* WGe2 [I4/mmm]: r²SCAN ρ 12.10 g cm⁻³, decomposition energy (negative if stable) 127 meV atom⁻¹, cohesive energy (E_coh) 5.12 eV atom⁻¹, N(EF) 0.19 per eV per atom [lab value: density = 12.1 g/cm³ (MoSi2 type, X-ray density, Ge-rich limit of homogeneity range, X-ray powder diffraction)]
* LiCl (lithium chloride) [Fm-3m, cubic]: HSE06+D3 V/N 15.6 Å³/atom [lab value: volume = 17.00 Å³/atom (diffraction)]
* LaZn3P3 (lanthanum zinc phosphide) [P6_3/mmc, hexagonal]: HSE computed band gap 0.61 eV [lab value: band gap = 0.4 eV (hexagonal ScAl3C3-type, powder, UV-Vis diffuse reflectance)]
* RbBa3(N3)Te3 [P21/c]: r²SCAN net magnetic moment μ 0.00 μB/atom
* H2N–Si–CH2–Si(O)(O)–NH2 dimer configuration (strain = −1%): VASP (PBE, half hole) N 1s core-level shift 0.08 eV, Si 2p CLS (right atom) 3.09 eV
* PbHfF8 (lead hafnium fluoride) [P4/mmm, tetragonal]: r²SCAN+rVV10 formation energy -3.01 eV atom⁻¹
* Tb3NbO7 [Cmcm]: r²SCAN V/N 13.2 Å³/atom
* ZnS2 [P212121]: r²SCAN formation energy -0.45 eV atom⁻¹
* TlBiF8 (thallium bismuth fluoride) [P-1, triclinic]: r²SCAN+rVV10 energy separation between the highest and second-highest valence bands at the VBM k-point 0.22 eV, minimum energy separation to the next conduction band for states near the CBM 2.98 eV, minimum VB1–VB2 splitting over states near the VBM 0.12 eV
* negatively charged NV center in diamond with back-site silicon at a strain of (0%, −1%, −0.5%): VASP (PBE) axial ZFS parameter 2752 MHz, rhombic zero-field splitting parameter E 114 MHz, ¹³C anisotropic hyperfine parameter b (C1 site) 24.0 MHz
* Sn knocked out of InSb at +1% strain: VASP (LDA) threshold displacement energy (TDE) 6.68 eV, threshold electron energy for displacement 283 keV, barrier for return to the original site 0.652 eV, relaxation volume per defect pair -17.8 Å^3
* ordered Cs0.5Li0.5Ir2Si2 [P4mm, tetragonal]: GGA-PBE computed band gap 0.00 eV